formula  symmetry  case  method  remark  result  measured
AlBiO4  Cmmm  -  PBEsol on HSE06 bands + spin-orbit coupling  -  300 K electron mobility averaged over x, y and z 633.8 cm²/(V s)  -
CsNaLiLaI6  R3, no. 146  -  PBEsol  doubtful  hole eff. mass (directional harmonic avg.) 1.294 m0  -
ordered Cd0.25Hg0.75HBr  P1, no. 1  -  r²SCAN  -  conduction-band effective mass 0.55 m0  -
CoNi3  P4/mmm, no. 123  -  PBEsol  -  electronic density of states near the Fermi level (within about 0.4 eV) 1.278 states/eV per atom; electron spin polarization in an energy window around E_F -62.40 %; largest atomic spin magnetic moment 1.723 Bohr magnetons  CoNi3 (alloy, Fm-3m): ordered moment 1.9 μB (for Co, neutron diffuse scattering)
ordered BaAgBiSe0.5S2.5  Pm, no. 6  -  SCAN+rVV10  doubtful: it includes the strain energy of another functional's geometry  E_f -1.01 eV atom⁻¹  -
Sc2ZnGeO6  R3, no. 146  -  SevenNet-0 (machine-learned potential)  without LO-TO splitting  highest phonon wavenumber at q = 0 (without LO–TO splitting) 636 cm-1  -
In6BAs7  R3m, no. 160  -  PET-MAD-S 1.6 (machine-learned potential)  -  polycrystalline shear modulus in the Voigt-Reuss-Hill approximation 23.89 GPa; Young's modulus E in the Hill approximation 63.09 GPa; single-crystal elastic constant C11 85.73 GPa; single-crystal elastic constant C12 46.97 GPa; single-crystal elastic constant C13 34.50 GPa; single-crystal elastic constant C33 125.8 GPa  -
Rb3Ag3Sb2  R-3m  -  HSE06  -  calculated bandgap energy 1.81 eV  -
Ag3BiSe4  C2/m, no. 12  -  HISS  -  V/N 23.5 Å³/atom  -
ordered LiMg0.5Zn0.5Bi  P-4m2, no. 115  -  PBEsol  -  E_f -0.30 eV atom⁻¹  -
ordered Mg0.25Cd0.5Zn0.25Se  Cm, no. 8  -  PBEsol  doubtful  total (electronic + ionic) dielectric constant 9.7  -
LaInTe2  R3m, no. 160  uniaxial strain ε = -1% along [11-20]  LDA  doubtful: the gap is so narrow that the bands may be crossed or inverted  calculated bandgap energy 0.09 eV  -
GaAl2N3  Immm, no. 71  uniaxial strain ε = -1.6% along [010]  r²SCAN  -  strain energy E_s 2.409 meV/atom; applied uniaxial stress (σ > 0 for tension) -5.566 GPa  -
TiNbCAs  P63mc, no. 186  -  PET-MAD-S 1.6 (machine-learned potential)  -  single-crystal elastic constant C44 152.5 GPa; ν (Hill average) 0.225; longitudinal wave velocity of the polycrystalline aggregate 6.951 km/s; polycrystalline shear wave velocity 4.142 km/s; Debye temperature from elastic constants 569.2 K  -
HfPdAgSi2  I-4m2, no. 119  -  r2SCAN-L  -  electronic density of states near the Fermi level (within about 0.2 eV) 0.302 states/eV per atom  -
BaZn2GaSn  I4mm, no. 107  -  optPBE-vdW  -  electronic density of states near the Fermi level (within about 0.2 eV) 0.359 states/eV per atom  -
BaPb3Se4  Cmmm, no. 65  fixed BaPb3S4 cell  r²SCAN  -  softest optical mode frequency at q = 0 (negative if unstable) 34.37 cm-1  -
Zr3Cu2NiGa3  P-62m, no. 189  -  PET-OMat-S (machine-learned potential)  -  single-crystal elastic constant C44 89.39 GPa; ν (Hill average) 0.280; longitudinal wave velocity of the polycrystalline aggregate 5.205 km/s; polycrystalline shear wave velocity 2.877 km/s; Debye temperature from elastic constants 376.8 K  -
BaMg2InGa  I4mm  -  PBEsol  -  bulk elastic modulus 39 GPa  -
TiGe  Cmcm, no. 63  -  WC  -  electronic density of states near the Fermi level (within about 0.2 eV) 0.515 states/eV per atom; average Fermi velocity 2.682 10⁵ m/s  -
NbPtAl  F-43m  -  r²SCAN  -  conduction-band effective mass 0.09 m0  -
ordered In0.375Ga0.625Se0.625S0.375  P3m1, no. 156  -  rVV10  -  E_f -0.57 eV atom⁻¹  -
monoclinic gadolinium(III) oxide  C2/m, no. 12  -  r²SCAN  -  largest atomic spin magnetic moment 6.917 Bohr magnetons  -
ordered LiTa0.5Nb0.5O2  P-6m2, no. 187  (1,1) superlattice  PBEsol  -  density 7.755 g/cm3; average distance from each atom to its closest neighbor 2.110 Å; a 2.889 Å; unit-cell edge length c 10.42 Å; Nb–neighbour distance averaged over the 6 closest atoms 2.125 Å; Ta–neighbour distance averaged over the 6 closest atoms 2.133 Å  -
GaPSSe3  P1, no. 1  +0.5% equibiaxial strain in (001)  AM05  -  V/N 25.9 Å³/atom  -
Na2Ga2OSe3  C2, no. 5  uniaxial strain ∥ [010]: +1%, transverse dimensions constant  PET-OMat-S (machine-learned potential)  -  strain energy E_s 0.416 meV/atom; applied uniaxial stress (σ > 0 for tension) 0.571 GPa  -
RbCsAg3AuP2  Cm, no. 8  -  optB86b-vdW  -  V/N 31.8 Å³/atom  -
Hf3TaBi2P2  P3m1, no. 156  -  r²SCAN  -  E_f -0.73 eV atom⁻¹  -
TiW2Ru  Immm, no. 71  -  PET-MAD-S 1.6 (machine-learned potential)  -  E_f -0.24 eV atom⁻¹  -
ordered Cd0.5Hg0.25Zn0.25Se0.75S0.25  Pmm2, no. 25  -  LDA  doubtful: the gap is so narrow that the bands may be crossed or inverted  calculated bandgap energy 0.12 eV  -
LaPd5P  P4/mmm  -  r2SCAN+SOC  -  electronic density of states near the Fermi level (within about 0.2 eV) 0.410 states/eV per atom  -
Se  Cmcm  -  r2SCAN+D3(BJ)  -  density 4.498 g/cm3; average distance from each atom to its closest neighbor 2.160 Å; a 10.03 Å; unit-cell parameter b 5.556 Å; unit-cell edge length c 4.187 Å; mean distance between the Se site and its first-shell neighbors 2.160 Å  Se (phase not stated): density 4.79 g/cm³ (one of several solid forms)